First-principles data

Crystal & Symmetry & Case & Method & Remark & Calculated lowest direct band-gap energy E$_{dir}$ [eV] & experiment \\
\hline
tetragonal KTaO$_2$S & P4/mmm, #123 & at 15 gigapascals & GW (G0W0 from PBE) & - & 1.984 & - \\
PbZrO3 & P4mm & +2% biaxial strain in the (001) plane, other dimensions held & HSE06@PBE & - & 3.618 & - \\
cubic Li$_2$NaBi & Fm$\bar{3}$m, #225 & - & PBEsol0 & - & 2.052 & - \\
pyrochlore Cd$_2$Ta$_2$O$_7$ & - & (110) in-plane biaxial strain of +1.5% & PBE & - & 2.520 & - \\
orthorhombic ordered Ba$_{0.5}$Sr$_{0.5}$ZrO$_3$ & Amm2, #38 & relaxed from orthorhombic Amm2 & HSE06@PBE & - & 5.419 & - \\
NbFeSb half-Heusler & - & - & WC & - & 1.212 & - \\
elpasolite Cs$_2$LiYCl$_6$ & Fm$\bar{3}$m, #225 & +1% biaxial (110) strain at constant perpendicular cell length & HSE06@PBE & - & 6.556 & unstrained Cs2LiYCl6 (Fm-3m): band gap = 7.5 eV (estimate from optical spectroscopy) \\
tetragonal NbNO & I4$_1$md, #109 & +3% biaxial (001) strain at constant perpendicular cell length & AM05 & - & 1.307 & NbNO (P21/c): band gap = 2.1 eV (film) \\
orthorhombic ZrSiO$_4$ & Cmmm, #65 & at 6 gigapascals & PBE & - & 1.435 & - \\
trigonal ordered Cd$_{0.5}$Zn$_{0.5}$O & P3m1, #156 & (0001) in-plane biaxial strain of +2% & PBE & doubtful: the gap is so narrow that the bands may be crossed or inverted & 0.070 & - \\
antifluorite Li$_2$Te & Fm$\bar{3}$m, #225 & ε_[001] = +0.75%, uniaxial & PBEsol+D3(BJ) & - & 3.374 & - \\
double perovskite Cs₂NaBiBr₆ & - & - & PBEsol & - & 3.203 & - \\